formula  symmetry  case  theory  remark  result  experiment
MgCo2O4  Fd-3m  started as I41/amd  DFT-PBE  -  bulk modulus B$_{0}$ 192 GPa  -
AlB5N6  P-6m2  -  revPBE+D3(BJ)  -  E$_{f}$ -0.68 eV/atom  -
In$_{3}$Cu$_{5}$O$_{4}$  #5  -  DFT-r2SCAN  -  E$_{f}$ -0.53 eV/atom  -
GeSi3  R3m  -1.5% biaxial strain in the (0001) plane  SevenNet-l3i5 (machine-learned potential)  without LO-TO splitting  highest optical phonon frequency at Γ 450 cm-1  Si0.75Ge0.25 (diamond-type random alloy, Fd-3m): highest zone-centre phonon 502 cm⁻¹ (film, 300 K, Raman scattering)
LuAlO$_{3}$  #161  +0.8% biaxial strain in the (0001) plane  DFT-PBEsol  -  lowest ω$_{opt}$(Γ) (< 0 if imaginary) 99.37 cm-1; relative permittivity ε$_{r}$ (electronic contribution, averaged over directions) 4.198; directionally averaged long-wavelength refractive index 2.049; birefringence Δn (n$_{e}$ − n$_{o}$) -0.045  unstrained LuAlO3 (Pnma): refractive index 1.94 (298 K, Ce-activated)
Ba$_{2}$ScTaO$_{6}$  #123  -  WC  doubtful: it includes the strain energy of another functional's geometry  E$_{f}$ -3.23 eV/atom  -
SnReTe$_{4}$  #187  at 4 GPa  DFT (LDA)  -  theoretical E$_{g}$ 0.00 eV  -
Mo₃ReS₈  P-6m2  biaxially strained by -3.6% in the (0001) plane  PBE+D3(BJ)  -  cell volume per atom 16.2 Å^3/atom  -
Au8TeS3Se4  P3m1  -  DFT (LDA)  -  E$_{f}$ 0.27 eV/atom  -
HfGe$_{3}$Si$_{2}$N$_{8}$  #6  -  HSE06@PBE  -  theoretical minimum direct band gap 3.594 eV  -
ordered In$_{0.75}$Al$_{0.125}$Ga$_{0.125}$S  #38  -1.2% biaxial strain in the (010) plane  DFT-PBEsol  -  theoretical minimum direct band gap 0.817 eV  -
ordered Ta$_{0.5}$Nb$_{0.5}$C  #164  -  SevenNet-l3i5 (machine-learned potential)  without LO-TO splitting  highest optical phonon frequency at Γ 550 cm-1  -